r2SCAN+D3(BJ) gives SnGeS₂Se₂ [Cm, #8] an atomic volume of 23 A^3/atom.
r2SCAN+D3(BJ)-ATM predicts that CsRu₂As₂ [I4/mmm, #139] has an atomic volume of 24 A^3/atom.
r2SCAN meta-GGA predicts that MoSiC₂ [R3m, #160] has an atomic volume of 12 A^3/atom.
PET-OMAD-S (machine-learned potential) gives CaRuRhAs₂ [I4̄m2, #119] (remark: doubtful: it relaxed to a cell whose proportions differ from the given one's by over 8%) an atomic volume of 18 A^3/atom.
EAM (force field) predicts that Fe₄Co₃Pd [I4₁/amd, #141] has an atomic volume of 12 A^3/atom.
SOGGA predicts that NiPtPd₄Tl₂ [Cmmm, #65] has an atomic volume of 16 A^3/atom.
MS-B86bl predicts that Ta₆FeAl₂ [P6̄2m, #189] has an atomic volume of 17 A^3/atom.
HSE06 hybrid DFT predicts that bcc Hf has an atomic volume of 23 A^3/atom. When Hf (P63/mmc) is measured, the volume is 22.35 Å³/atom (diffraction).
rSCAN predicts that MnZn [Pm3̄m, #221] (remark: doubtful) has an atomic volume of 14 A^3/atom. In the lab, it shows a volume of 14.47 Å³/atom (diffraction).
GFN1-xTB (tight binding) predicts that Nb₄NiPdS₈ [P1̄, #2] has an atomic volume of 16 A^3/atom.
PET-MAD-S 1.6 (machine-learned potential) gives Sc₄InBiN₂ [P6̄m2, #187] an atomic volume of 17 A^3/atom.
HSE06 hybrid DFT gives NaNiO6I [P312] an atomic volume of 12 A^3/atom.
HSE06 hybrid DFT predicts that La₂Co₃Ir [R3̄m, #166] has an atomic volume of 16 A^3/atom.
PET-OMat-S (machine-learned potential) predicts that V2Fe3Al [P4/mmm] has an atomic volume of 12 A^3/atom.
DFT-LDA gives Li₃Ca₂Sc₃ [Amm2, #38] an atomic volume of 24 A^3/atom.
GFN1-xTB (tight binding) gives ZrTi3N4 [Pmmm] an atomic volume of 9 A^3/atom.
DFT (PBEsol) gives YSc₂Al₂N₅ [C2/m, #12] an atomic volume of 11 A^3/atom.
MACE-MPA-0 (machine-learned potential) predicts that YBiO₄ [I4₁/amd, #141] has an atomic volume of 16 A^3/atom.
HSE06 hybrid DFT predicts that NaAuSe₂ [P2₁/c, #14] has an atomic volume of 25 A^3/atom. Experimentally, it has a volume of 23.74 Å³/atom (diffraction).
DFT (PBEsol) gives VFe₂Ni₃ [P4/mmm, #123] an atomic volume of 11 A^3/atom.
DFT-LDA predicts that Rb₂InBiI₆ [Fm3̄m, #225] has an atomic volume of 45 A^3/atom.
DFT (PBEsol) gives CoPt2Cu2 [R-3m] an atomic volume of 13 A^3/atom.
r2SCAN+D3(BJ)-ATM predicts that Rh5Cu [C2/m] has an atomic volume of 13 A^3/atom.
r2SCAN meta-GGA predicts that ZrTiNi4 [Cmmm] has an atomic volume of 13 A^3/atom.
DFT-LDA predicts that Ga₂Al [P4/mmm, #123] has an atomic volume of 17 A^3/atom.
DFT (PBEsol) gives AgBiF₄ [P4/mmm, #123] an atomic volume of 15 A^3/atom.
DFT (PBEsol) gives WIr₂In [P4/mmm, #123] an atomic volume of 16 A^3/atom.
r2SCAN meta-GGA predicts that Hg₄PoTe₃ [Pm3̄m, #221] has an atomic volume of 29 A^3/atom.
DFT (PBEsol) predicts that InGaAl₄SbAs₅ [Cm, #8] has an atomic volume of 25 A^3/atom.
r2SCAN+D3(BJ) predicts that CaFAt [P4/nmm, #129] has an atomic volume of 25 A^3/atom.
DFT (PBEsol) gives MoPO₄F [C2/c, #15] (remark: doubtful: the cells may be in different spin or electronic states, so their differences needn't come from the stated change) an atomic volume of 13 A^3/atom.
r2SCAN+D3(BJ) predicts that Zr₂TiSn₂Se₁₀ [C2/m, #12] has an atomic volume of 25 A^3/atom.